Calculated properties

Crystal, Symmetry, Case, Method, Remark, Result, observed
Ga substitutional at the Te site of freestanding single-layer 2H-MoTe2, -, -, HSE, "such sites, shapes and spins missed their lab check", "distance from the Ga atom to its nearest neighbour, Mo (charge +1) 2.45 Å; Bader charge of the Ga atom (charge +1) 0.19 e; net spin moment (charge 0) 1 μB; distance from the Ga atom to its nearest neighbour, Mo (charge 0) 2.50 Å; Bader charge of the Ga atom (charge 0) 0.20 e; net spin moment (charge -1) 0.0 μB", -
bare Mo(110), -, "reaction EtOH → C2H5O* + H* (by C-H scission; EtOH = ethanol), 1.12 nm² cell", r2SCAN+rVV10, not checked against measurements, reaction energy (from the separated reactants to the adsorbed products) -1.66 eV, -
Pt, Fm-3m, "(111) surface, unreconstructed", RPBE on rescaled PBEsol geometries, not checked against measurements, work function 5.55 eV, "work function = 5.7 eV (fcc, (111) face)"
InGaZnO4 in the amorphous state, -, "Zn atom (bonded to 3 O and 1 H; to 4 O without the defect; 1.69 Å from the defect) at interstitial H (charge -1; as H on metal; nearest metals Zn at 1.7 Å, Zn at 1.7 Å, Ga at 2.8 Å, Zn at 3.4 Å and Ga at 3.5 Å)", r²SCAN, "such values missed their lab check; a learned potential made the glass; usually not the lowest form at this charge; includes a lasting rearrangement of the glass; the sign means little, as η is near 1", quadrupole coupling C_Q of ⁶⁷Zn -21.1 MHz; field-gradient asymmetry η 0.97, -
reaction MoHCp2* → MoCp2* + H* on Si-terminated tetragonal MoSi2(112), -, -, rev-vdW-DF2, this method puts whole depositions too far uphill, reaction energy (each species adsorbed separately) -0.37 eV, -
α-cristobalite SiO2(101) with 4.9 single silanols per nm², -, "C atom (bonded to 2 H, O and C; one of 5 alike) of intact adsorbed Nb(OEt)5, coverage 0.61 per nm²", PBEsol ΔSCF on r2SCAN+rVV10 geometries, "its lab check passed, but had no case like this", "core-level C 1s binding energy (from the vacuum level of the adsorbate-free surface, calibrated to one measured line) 291.44 eV", -
cubic In2O3, -, "O_i-O_i associate, charge +1, spin 1/2, about C1 symmetry, nucleus: In with 6 O at 2.11 to 2.24 Å, 4.63 Å from the atom with the most spin", HSE, -, quadrupole coupling eQVzz/h of ¹¹⁵In 144 MHz; field-gradient asymmetry η 0.68; net spin on the atom (in its Voronoi cell) 0.000 electrons, -
hexagonal GaN (P63mc) in which Mg substitutes for 2.08% of the Ga (dopant concentration 9.2×10²⁰ cm⁻³), -, "neutral dopants arranged periodically, fixed undoped r2SCAN cell, without spin-orbit interaction", TASK on r2SCAN geometries, not checked against measurements, Fermi level below the valence band edge (undoped host with as many holes in rigid bands) 0.136 eV; density of states at the Fermi level (undoped host with as many holes in rigid bands) 1.1e+22 per eV per cm³, -
the reaction Al(N(CH3)3)* → Al* + N(CH3)3* on Ir(111), -, -, r2SCAN+rVV10//rev-vdW-DF2, this method puts whole depositions too far uphill, reaction energy (each species adsorbed separately) 0.46 eV, -
"Pca2₁ Hf0.25Zr0.75O2 with 3.12% Ca on cation sites, compensated by vacancies on 1.56% of O sites", -, "cell and ions relaxed to zero stress, single Zr24Hf7CaO63 SQS cell, single-domain state, 1 along the long axis, 3 along P measured from the fluorite phase", HSE, not checked against measurements, piezoelectric constant e33 -1.19 C/m²; piezoelectric constant e31 -1.65 C/m²; piezoelectric constant e32 -1.63 C/m²; piezoelectric constant e15 -0.27 C/m²; piezoelectric constant e24 0.57 C/m², -
Pd3 cluster on Co(0001), -, "best structure from the search, no reaction with the substrate", r2SCAN+rVV10, this method missed its lab check; this method wrongly makes the bulk metal magnetic, energy per atom relative to the bulk metal 0.28 eV, -
YCu4In, "F-43m, No. 216", crystal structure from r2SCAN, LAK + Boltzmann transport with a constant mean free path, "the same calculation in r2SCAN missed its lab check; its Fermi surface is small, so slight doping could change this greatly", ordinary weak-field Hall coefficient at 295 K (negative if electron-like) -70.0 ×10⁻¹⁰ m³/C, -
an adlayer of C6H6 on Ru(0001), -, 1.02 nm² cell, r2SCAN+rVV10//rev-vdW-DF2, "not checked against measurements; a forced packing, past saturation", mean adsorption energy per adsorbate (negative if bound) (3.9 per nm²) -0.77 eV, -
freestanding polar orthorhombic (Pmn2_1) HfO2 (011) slab with 5 cation layers, -, "indexed on a 3.4 × 5.1 × 3.8 Å cell, with 1 × (OH⁻ added on the positive face and H⁺ added on the negative face) per 43 Å² cell, faces named by its polarization as cut", r2SCAN+rVV10, "not checked against measurements; the film left that phase as it relaxed, and what it became depends on the search", mean cation Bader charge in cation layer 1 (counted from the polarization's positive face) 2.63 e; mean cation Bader charge in cation layer 2 (counted from the polarization's positive face) 2.66 e; mean cation Bader charge in cation layer 3 (counted from the polarization's positive face) 2.65 e; mean cation Bader charge in cation layer 4 (counted from the polarization's positive face) 2.66 e; mean cation Bader charge in cation layer 5 (counted from the polarization's positive face) 2.64 e, -
a-InZnO (In:Zn = 1:1), -, "O atom (bonded to 1 In and 2 Zn; 2.26 Å from the defect) at interstitial H (charge -1; as a hydroxyl; nearest metals In at 2.6 Å, In at 2.7 Å, In at 2.7 Å, Zn at 2.9 Å and Zn at 3.1 Å)", r²SCAN, "not checked against measurements; a learned potential made the glass; metals trap two of the electrons, and in HSE06 such forms are almost never as stable as charge +1; includes a lasting rearrangement of the glass; without the cell's charged background, about 0.2 eV higher per unit of positive charge; with the core hole its sign may differ", initial-state O 1s binding-energy shift (relative to its element's mean in the defect-free film) -0.21 eV; initial-state O 1s binding-energy shift (relative to the same atom without the defect) 0.69 eV, -
a-GaZnO (Ga:Zn = 1:5), -, "O atom (bonded to 1 Ga and 3 Zn; 3.86 Å from the defect) at an O vacancy holding two H (charge +2; as one H on metal and a hydroxyl; the missing O was bonded to 4 Zn; nearest metals Zn at 2.1 Å, Zn at 2.2 Å, Zn at 2.3 Å, Zn at 2.8 Å and Zn at 3.7 Å)", r²SCAN, "such values missed their lab check; a learned potential made the glass; the sign means little, as η is near 1", quadrupole coupling C_Q of ¹⁷O -2.46 MHz; field-gradient asymmetry η 0.92, -
TiSi2(113) slab, "Fddd, No. 70", "outer planes as cut: Si/Si/Si/Si at depths of 0.0/0.6/0.8/1.4 Å, axes: 4.8 × 8.3 × 8.5 Å", optB88-vdW//rev-vdW-DF2, not checked against measurements; in this method the crystal is unstable against its neighbouring phases, surface energy (at mid-range chemical potentials) 1.86 J/m2, -
w-BeO:Mg with Mg at 50% of cation sites, -, "0 GPa, Be24Mg24O48 quasirandom supercell, single configuration, one polar domain", HSE, not checked against measurements, elastic constant C11 241 GPa; elastic constant C12 113 GPa; elastic constant C13 114 GPa; elastic constant C33 189 GPa; elastic constant C44 91 GPa, -
Pb2ZrTiO6, "R3m, No. 160", "C_O, 9b site bonded to 1 Zr, 1 Ti and 1 Pb, average bond length 2.19 Å", r²SCAN, -, Bader charge of the C atom (defect charge +6) 2.29 e; Bader charge of the C atom (defect charge -2) -1.66 e, -
gas-phase dissociative electron attachment e⁻ + Ru(allyl)I → Ru(allyl)⁻ + I, -, -, PBE0-D3(BJ)//ωB97X-D3(BJ), not checked against measurements; a ground state's spin is unsure; lacks the spin-orbit correction, thermochemical threshold energy at 0 K 3.00 eV, -
amorphous In-Ga-Zn oxide (In:Ga:Zn = 3:1:1), -, "Zn atom (neighbours O at 1.99, 1.99 and 2.00 Å; H at 1.78 Å; nearest metal In at 3.10 Å; 1.78 Å from the defect) at an O vacancy holding one H (charge +1; as H on metal; the missing O was bonded to 1 In and 3 Zn; nearest metals In at 2.0 Å, Zn at 2.1 Å, Zn at 2.2 Å, Zn at 2.7 Å and Zn at 3.2 Å)", LAK ΔSCF on r2SCAN geometries, "not checked against measurements; a learned potential made the glass; without the cell's charged background, about 0.2 eV higher per unit of positive charge", core-level Zn 2p binding-energy shift (relative to its element's mean in the defect-free film) 0.58 eV, -
hexafluoroacetylacetone (enol) adsorbed on bare α-Al2O3(0001), -, "coverage 0.73 per nm², intact", r2SCAN+rVV10, "at best metastable, as a reacted form is lower in r2SCAN+rVV10; a bond of the surface opens", deformation energy of the surface 2.12 eV; deformation energy of the adsorbate 2.67 eV; interaction energy of the deformed adsorbate and surface -6.51 eV; nonlocal dispersion term of the adsorption energy -0.60 eV, -
bare MgO(100) surface, -, "O atom (bonded to H and C) of intact adsorbed acetic acid, adsorbed at a surface density of 0.71 × 10¹⁴ per cm²", r2SCAN ΔSCF on r2SCAN+rVV10 geometries, "not checked against measurements; at best metastable, as a reacted form is lower", initial-state part of the O 1s shift (relative to O bonded to H and C in gaseous AcOH) 0.94 eV, -
bare TiN(100), -, "tricarbonyl(trimethylenemethane)ruthenium adsorbed on a full inhibitor layer of trimethoxy(propyl)silane (bound by Si(nPr)(OMe)3 → SiC5H13O2* + CH3O*; 1.7 per nm²), 1.78 nm² cell", r2SCAN+rVV10, not checked against measurements; its electronic state is in doubt, molecular adsorption energy (negative if bound) -0.51 eV, -